Calculated properties

[PBEsol] CN₂Nb₂Ti (Imm2), +2.25% axial strain in the [001] direction: density of states within about 0.2 eV of the Fermi level = 0.346 states/eV per atom, energy relative to the unstrained cell = 6.104 meV/atom, uniaxial stress, positive in tension = 8.287 GPa
[PET-OMat-S (machine-learned potential)] GeSe₂Sn (R3̄m), +2.4% axial strain in the [112̄0] direction: volume = 25.4 Å³ per atom
[PBEsol+SOC] InGaSe3, sheet (remark: doubtful): ionization potential = 6.12 eV
[PBEsol] Hg4ZnSe5 (R3m), -0.5% biaxial strain in the (0001) plane: strain normal to the (0001) plane = 0.434 %
[HSE06@PBE] Al₂GaInO₆ (R3), +1.6% axial strain in the [112̄0] direction: theoretical band gap = 4.68 eV
[LDA] SnSi5 (P3m1): volume = 22.0 Å³ per atom
[LAK] AgGaY₂ (P4/mmm), external pressure of 6 GPa: density of states within about 0.2 eV of the Fermi level = 0.545 states/eV per atom, mean Fermi velocity = 4.223 10⁵ m/s
[r²SCAN] IrNi₂ (I4/mcm) (remark: doubtful: it includes the strain energy of another functional's geometry): formation energy = 0.40 eV per atom
[PBEsol] C₅Pb₂Sn₃ (C2): volume = 17.3 Å³ per atom
[SCAN] H₂NiO₂ (P3m1) (remark: not the ground state): largest spin moment on one atom = 1.672 μB [observed: H2NiO2 (beta, brucite type, P-3m1): ordered moment = 2 μB (powder, for Ni, neutron diffraction)]
[PBE] Li₄GeO₄ (lithium orthogermanate) (P1̄): hole mass (harmonic mean over directions) = 4.220 m_e
[PBEsol] CuLa₂PdSb₄ (P4̄m2), (001) plane strained biaxially by -3%: lattice constant a = 4.284 Å, lattice constant c = 10.40 Å, density = 8.133 g/cm³, mean distance to the nearest neighbour = 2.884 Å, shortest distance from Cu to its first shell of neighbours = 2.650 Å, longest distance from Cu to its first shell of neighbours = 2.650 Å
[PBEsol] CaO₆PbSnZr (F4̄3m) (remark: doubtful): mean electron effective mass = 0.39 electron masses
[HSE06] BaO₆Sc₂Ti (R32): theoretical smallest direct gap = 3.476 eV
[PBE] Sr₂GaTaO₆ (strontium gallium tantalate) (I4/m), (001) plane strained biaxially by -1% (remark: doubtful): hole mass (harmonic mean over directions) = 1.604 m_e
[PBEsol] Cs₂HgS₂ (Pbam), (010) plane strained biaxially by +1.2%: lattice constant a = 8.013 Å, lattice constant b = 9.987 Å, lattice constant c = 4.578 Å, density = 4.809 g/cm³, mean distance to the nearest neighbour = 2.814 Å, shortest distance from Cs to its first shell of neighbours = 3.564 Å
[r²SCAN+D3(BJ)] ZrTaSnSe6 (P3m1), +1% uniaxial strain along [11-20]: mean transverse strain = -0.213 %
[PBEsol] Al₂CaO₆Sn (R32) (remark: doubtful): hole mass (harmonic mean over directions) = 1.918 m_e
[PET-OMat-S (machine-learned potential)] C₅Ti₈ (R3̄m), external pressure of 16 GPa: volume = 11.5 Å³ per atom
[rVV10] Sc₂SeTe (P3m1) (remark: doubtful: the average over energy may be far from the value at the Fermi level itself, and can even change the other way): density of states within about 0.4 eV of the Fermi level = 0.603 states/eV per atom
[r²SCAN] CsCl-type GdMg (remark: doubtful): density of states within about 0.2 eV of the Fermi level = 0.668 states/eV per atom, spin polarisation near the Fermi level = -0.46 %
[MACE-MPA-0+D3(BJ) (machine-learned potential)] K2CdH2Br2 (P4/mmm): lowest optical phonon at the zone centre (negative if imaginary) = 42.93 cm⁻¹
[PBEsol] GeTiO4 (P312), -0.5% biaxial strain in the (0001) plane: theoretical band gap = 3.95 eV
[r²SCAN0] BaCaO₆Zr₂ (P4/mmm): theoretical band gap = 5.93 eV